First-principles data

tetragonal lead(II,IV) oxide, Ag at the Pb position (6-fold site), on 1 of 12 sublattice sites / r²SCAN+rVV10 / substitution energy: 3.85 eV
AlY₃S (space group R-3m) / HSE06 hybrid DFT / volume: 26.7 Å³ per atom
CuYBaSe₃ (space group Cmcm), Cs at the Ba position, on 1 of 6 sublattice sites / r2SCAN meta-GGA / lattice constant a: 4.154 Å / lattice constant b: 14.25 Å / lattice constant c: 10.68 Å / mean distance from the doped site to its 6 nearest neighbours: 3.423 Å / change in volume per atom: 1.541 %
Zr₃O(10-10) slab (space group R-3c), 8.1 Å thick film / optPBE-vdW (remark: doubtful: it includes the strain energy of another functional's geometry) / surface energy: 1.91 J/m²
Pd₄MgSr₂Si₃ (space group P-4m2), Pb at the Si position (4-fold site), on 1 of 12 sublattice sites / rev-vdW-DF2 / density of states within about 0.4 eV of the Fermi level: 0.514 states/eV per atom
Ta4InC3 (space group P63/mmc), Ge substituting for C (site 1 of 2), 5.56% Ge / DFT (PBEsol) / density of states within about 0.4 eV of the Fermi level: 0.285 states/eV per atom
MoNb₂Zr(110) slab (space group P4/mmm), 9.1 Å thick film / DFT-LDA / theoretical band gap: 0.00 eV
RhCo3Pt (space group R3m), (11-20) surface, 6.5 Å film / DFT (PBEsol) / theoretical band gap: 0.00 eV
Mo2Se3Te (space group C2/m), sheet, 1 layer / HSE06+D3 / theoretical smallest direct gap: 1.918 eV [experiment: Mo2Se3Te (alloy, P63/mmc): optical gap = 1.42 eV (1 layer, photoluminescence peak)]
Cu₇LaO₁₂ (space group Im-3), Pt at the Cu position (6-fold site), on 1 of 14 sublattice sites / HSE06 hybrid DFT (remark: doubtful: the cells may be in different spin or electronic states, so their differences needn't come from the stated change) / density of states within about 0.4 eV of the Fermi level: 0.246 states/eV per atom
tetradymite-type Sb₂SeTe₂ (space group R-3m), Y at the Sb position, on 1 of 14 sublattice sites / HSE06+D3 / lattice constant a: 4.181 Å / lattice constant c: 30.45 Å / mean distance from the doped site to its 6 nearest neighbours: 2.961 Å / change in volume per atom: 0.888 %
ordered In₀.₂Ga₀.₄Al₀.₄Sb (space group Cm), Pb at the Ga position (site 1 of 2), on 1 of 6 sublattice sites / DFT-LDA (remark: doubtful: it includes the strain energy of another functional's geometry) / substitution energy: 1.04 eV